Simulation summary

Within AM05, alpha-Al2O3 (space group R-3c) is found to have an effective isotropic shear modulus μ of 154 GPa, an E (polycrystalline average) of 382 GPa, an isotropic Poisson's ratio of 0.236, a c$_{11}$ of 467 GPa, a c$_{12}$ of 154 GPa and a c$_{13}$ of 115 GPa. As measured, it has a shear modulus of 163 GPa (ceramic, pore-free), a Young's modulus of 370 GPa (ceramic, sintered), a Poisson's ratio of 0.24 (cutting tool ceramic), a C11 of 497 GPa (corundum, 298 K), a C12 of 163.6 GPa (α) and a C13 of 114 GPa (sapphire, single crystal).
cubic uranium trisilicide (USi$_{3}$) (space group Pm-3m) was studied in DFT-PBEsol, where its mean atomic volume equals 15.8 Å³ per atom. In experiments on USi3 (Pm-3m), the volume is 16.36 Å³/atom (diffraction).
Within HSE06 with spin-orbit coupling, tetragonal thallium lead telluride (Tl$_{4}$PbTe$_{3}$) (space group I4/mcm) (on the r2SCAN+rVV10 structure) is found to have a computed direct band gap of 0.12 eV. Measurements on Tl4PbTe3 (I4/mcm) find a band gap of 0.19 eV (tetragonal, single crystal, ellipsometry / UV-vis diffuse reflectance).
Ta (space group Im-3m) was studied in HSEsol, where its net spin moment equals 0.00 μB per atom.
Within vdW-DF3-opt2, cubic sodium molybdate (Na$_{2}$MoO$_{4}$) (space group Fd-3m) is found to have a mean atomic volume of 13.4 Å³ per atom. As measured, it has a volume of 13.50 Å³/atom (298 K, diffraction).
TiRh (space group P4/mmm) was studied in DFT (LDA), where its lattice parameter along the a axis equals 2.894 Å and its length of lattice vector c equals 3.357 Å. In the lab, it shows a = 4.173 Å (CuAu type).
orthorhombic barium tetratitanate (BaTi$_{4}$O$_{9}$) (space group Pmmn) was studied in B3LYP (remark: of the electrons alone, at long wavelengths), where its index of refraction equals 2.19 and its birefringence magnitude equals 0.0373. Experimentally, BaTi4O9 (Pmmn) has a refractive index of 2.41 (orthorhombic, at 589 nm, middle principal value).
trigonal bismuth telluride iodide (BiTeI) (space group P3m1) was studied in revTPSS, where its computed band gap equals 1.41 eV. Measurements on it find a band gap of 0.36 eV (trigonal polar layered, optical spectroscopy).